Computed values

- ordered In₀.₅Al₀.₅As₀.₃₇₅Sb₀.₆₂₅ (Pmm2): DFT (PBEsol) (remark: doubtful: the gap is so narrow that the bands may be inverted) mean electron mass 0.03 electron masses
- ScAlGaN₃ (C2/c): DFT (PBE) static permittivity 61.2
- NbP (P-6m2): rSCAN volume 15.9 Å³ per atom
- Sr₂TiMoO₆ (P4/mmm): DFT (r2SCAN) (remark: doubtful: it includes the strain energy of another functional's geometry) energy of formation -3.05 eV per atom
- Zn₃In₂Te₆ (P3m1): SevenNet-l3i5+D3(BJ) (machine-learned potential) energy of formation -0.30 eV per atom
- Co₃Fe (Pm3̄m): DFT (PBE) bulk modulus 202 GPa
- LaLuO₃ (P3m1): DFT (LDA) volume 13.7 Å³ per atom
- ordered Sn₀.₁₂₅Si₀.₈₇₅C (Cm), uniaxial strain ε = -1.5% along [001]: DFT (LDA) hole mass (harmonic mean over directions) 0.773 m_e
- NaSn2As2 (R-3m), +1% biaxial strain in the (0001) plane: DFT (PBEsol) calculated band gap 0.00 eV [expt.: unstrained NaSn2As2 (R-3m): band gap = 0 eV (a metal, no gap)]
- B2 TaRu: DFT (PBEsol) volume 15.5 Å³ per atom [expt.: volume = 16.19 Å³/atom (diffraction)]
- SiC (P6₃/mmc): GFN1-xTB (tight binding) energy relative to the R-3m structure 258.7 meV/atom
- Ga2AlSbAs2 (Cm), -1% biaxial strain in the (001) plane: DFT (LDA) hole mass (harmonic mean over directions) 0.112 m_e, energy relative to the unstrained cell 1.925 meV/atom, mean in-plane stress, positive in tension -1.301 GPa
- V4MoCAs4 (P3m1): PET-OMat-S (machine-learned potential) energy of formation -0.30 eV per atom
- MnAu2 (I4/mmm): CHGNet 0.3.0 (machine-learned potential) (remark: without LO-TO splitting) top optical phonon 130 cm⁻¹
- L12 Au₃Ag: PET-OMAD-S (machine-learned potential) volume 16.8 Å³ per atom
- ordered In₀.₅Ga₀.₅P₀.₅As₀.₅ (R3m), uniaxial strain ε = +0.75% along [112̄0]: MACE-MPA-0 (machine-learned potential) volume 25.3 Å³ per atom
- ZrReS4 (P-6m2), +0.5% biaxial strain in the (0001) plane: PBE+D3(BJ) strain normal to the (0001) plane -0.081 %
- Ge₆SSe₃Te₂ (C2/m), under 4.5 GPa: DFT (r2SCAN) (remark: doubtful) shortest distance from Te to its first shell of neighbours 2.824 Å
- Ca4P2O (I4/mmm): r2SCAN+rVV10 shear modulus (Hill average) 49.64 GPa, Young's modulus (Hill average) 119.9 GPa, elastic constant C11 154.4 GPa, elastic constant C12 21.84 GPa, elastic constant C13 32.28 GPa
- Zn3CTe (P3m1): MACE-MPA-0 (machine-learned potential) lowest optical phonon at the zone centre (negative if imaginary) 25.94 cm⁻¹
- NbSSe, 2D sheet, under an in-plane biaxial strain of +0.75%: DFT (PBE) lowest optical phonon at the zone centre (negative if imaginary) 150.7 cm⁻¹
- RuNi₃GeSi₃ (Pm): LAK calculated band gap 0.00 eV
- ordered InP₀.₂As₀.₄Sb₀.₄ (Imm2): MACE-MPA-0+D3(BJ) (machine-learned potential) energy of formation -0.11 eV per atom
- PdCuSn₂ (Pnnm): MACE-MPA-0 (machine-learned potential) (remark: without LO-TO splitting) top optical phonon 207 cm⁻¹
- cubic perovskite BaSnO₃: DFT (PBE) lowest optical phonon at the zone centre (negative if imaginary) 119.3 cm⁻¹, birefringence (extraordinary less ordinary index) 0.000
- Sc₂InAl₃N₆ (Cm), (001)-plane biaxial strain: -1.5%: DFT (r2SCAN) longest distance from N to its first shell of neighbours 2.630 Å, strain normal to the (001) plane 1.537 %
- Ta₂N (P3̄m1), uniaxial strain ε = -1.2% along [0001]: DFT (PBEsol) density of states within about 0.2 eV of the Fermi level 0.366 states/eV per atom, mean Fermi velocity 6.678 10⁵ m/s, energy relative to the unstrained cell 1.596 meV/atom, uniaxial stress, positive in tension -3.484 GPa
- Mn2HgSi (P4/mmm): DFT (PBEsol) net moment 1.19 μB per atom
- YHg (Pm3̄m): DFT (PBEsol) (remark: without LO-TO splitting) top optical phonon 102 cm⁻¹
- ordered Y₃In₀.₅Ga₀.₅N₄ (C2/m), uniaxial strain ε = -0.8% along [010]: MACE-MPA-0 (machine-learned potential) volume 13.9 Å³ per atom
- LiBe2SiGe (P4/nmm), -0.5% biaxial strain in the (001) plane: DFT (r2SCAN) (remark: doubtful) density of states within about 0.2 eV of the Fermi level 0.202 states/eV per atom
- antiperovskite Ni₃InN: DFT (PBE) energy of formation -0.09 eV per atom